Calculations on BaY2CuO5 in Immm with LDA+U (remark: doubtful) yield an electronic density of states near the Fermi level (within about 0.2 eV) of 0.088 states/eV per atom.
With PBEsol, we obtain for Na2ScBiSb in P4/nmm (at 1.5 GPa) an electronic density of states near the Fermi level (within about 0.2 eV) of 0.853 states/eV per atom.
With MS2, we obtain for tetragonal Zr2NS in No. 123 an electronic density of states near the Fermi level (within about 0.2 eV) of 0.516 states/eV per atom and an avg. Fermi velocity vF of 8.041 10⁵ m/s.
With PBEsol, we obtain for tetragonal Fe2RuNi2 in No. 107 (on the lattice of Fe2CoNi2) (remark: doubtful) an electronic density of states near the Fermi level (within about 0.2 eV) of 1.031 states/eV per atom, a spin polarization ratio near the Fermi energy of -1.79 % and a largest single-site spin moment (m_max) of 2.446 μB.
Calculations on trigonal PbSi3C3Sn in No. 156 (-1.6% biaxial strain in the (0001) plane) with r2SCAN (remark: doubtful: the k-mesh, or the interpolation on it, may be too coarse) yield an electronic density of states near the Fermi level (within about 0.2 eV) of 0.164 states/eV per atom.
With r2SCAN+D3(BJ)-ATM+SOC, we obtain for trigonal Sn2SSe2Te in No. 156 (at 8 GPa) an electronic density of states near the Fermi level (within about 0.2 eV) of 0.494 states/eV per atom.
With PBEsol, we obtain for SrMnOTe in Cmcm an electronic density of states near the Fermi level (within about 0.2 eV) of 0.325 states/eV per atom, a spin polarization ratio near the Fermi energy of -21.29 % and a largest single-site spin moment (m_max) of 3.012 μB.
Calculations on monoclinic SnSi3C4 in No. 8 with r2SCAN yield an electronic density of states near the Fermi level (within about 0.2 eV) of 0.169 states/eV per atom.
Calculations on rhombohedral Zn2SSe in No. 166 with r2SCAN yield an electronic density of states near the Fermi level (within about 0.2 eV) of 0.128 states/eV per atom.
With LAK, we obtain for trigonal Ir2NiSi6 in No. 164 an electronic density of states near the Fermi level (within about 0.2 eV) of 0.223 states/eV per atom.
With r2SCAN, we obtain for tetragonal Y3Si2F in No. 115 an electronic density of states near the Fermi level (within about 0.2 eV) of 0.622 states/eV per atom.
Calculations on omega-Zr in P6/mmm with PW91 yield an electronic density of states near the Fermi level (within about 0.2 eV) of 0.978 states/eV per atom, an avg. Fermi velocity vF of 3.177 10⁵ m/s, a G_VRH of 45.12 GPa, an E_VRH of 117.5 GPa, a c11 of 168.3 GPa and a c12 of 76.32 GPa. When Zr (P6/mmm) is measured, the shear modulus is 45.1 GPa (ultrasonic interferometry at 6.9-10.9 GPa) and the Young's modulus is 118.3 GPa (ultrasonic velocities).
With r2SCAN, we obtain for cubic CoTiF6 in No. 225 (remark: not the ground state; doubtful: the cell's symmetry or starting geometry may have kept it from a lower structure) an electronic density of states near the Fermi level (within about 0.2 eV) of 0.843 states/eV per atom and a spin polarization ratio near the Fermi energy of -100 %.
Calculations on Hf2S2SeTe in P3m1 (on the lattice of Mo2S2SeTe) with rev-vdW-DF2 yield an electronic density of states near the Fermi level (within about 0.2 eV) of 0.723 states/eV per atom.
With vdW-DF-cx, we obtain for β-CoAl an electronic density of states near the Fermi level (within about 0.2 eV) of 0.409 states/eV per atom.
With revPBE, we obtain for FeCr2S2Se2 in C2/m an electronic density of states near the Fermi level (within about 0.2 eV) of 0.543 states/eV per atom, a spin polarization ratio near the Fermi energy of 83.84 % and a largest single-site spin moment (m_max) of 3.090 μB.